At the r2SCAN level, Sc2Fe2Ir4B (P4/mmm) (remark: the magnetic order is undecided) shows a largest local moment of 3.08 μ_B, a μ_0M_s of 0.00 T, a magnitude of the spin polarization at the Fermi level of 0.0 % and a min(E_non-FM) − EFM of -1 meV per magnetic atom.
According to r2SCAN+U, CsFeO2 (Pca2_1) has a largest local moment of 3.67 μ_B, a μ_0M_s of 0.00 T and a min(E_non-FM) − EFM of -346 meV per magnetic atom. In experiments on CsFeO2 (Pbca), the ordered moment is 3.9 μB (for Fe, neutron powder diffraction).
According to r2SCAN, Cs2ReO2F4 (C2/m) (remark: the magnetic order is undecided) has a largest local moment of 0.43 μ_B, a μ_0M_s of 0.07 T and a min(E_non-FM) − EFM of 0.0 meV per magnetic atom.
At the r2SCAN level, Pb2FeWO6 (Fm-3m) shows a largest local moment of 3.67 μ_B, a μ_0M_s of 0.37 T, a magnitude of the spin polarization at the Fermi level of 100 % and a min(E_non-FM) − EFM of 79 meV per magnetic atom.
According to r2SCAN, Cu2As2O7 (C2/c) has a largest local moment of 0.70 μ_B, a μ_0M_s of 0.00 T and a min(E_non-FM) − EFM of -27 meV per magnetic atom.
At the PBE level, GaV4S8 (F-43m) shows a largest local moment of 1.06 μ_B, a μ_0M_s of 0.25 T, a magnitude of the spin polarization at the Fermi level of 99 % and a min(E_non-FM) − EFM of 4 meV per magnetic atom. When it is measured, the saturation moment per atom is 0.062 μB. When GaV4S8 (rhombohedral lacunar spinel, R3m) is measured, the ordered moment is 0.22 μB (for V, 1.5 K, powder neutron diffraction).
According to r2SCAN+U, MgMnSi2O6 (C2/c) has a largest local moment of 4.22 μ_B, a μ_0M_s of 0.00 T and a min(E_non-FM) − EFM of -1 meV per magnetic atom.
At the r2SCAN+U+rVV10 level, MnFe3O5 (Cmcm) shows a largest local moment of 4.14 μ_B, a μ_0M_s of 0.13 T and a min(E_non-FM) − EFM of -114 meV per magnetic atom.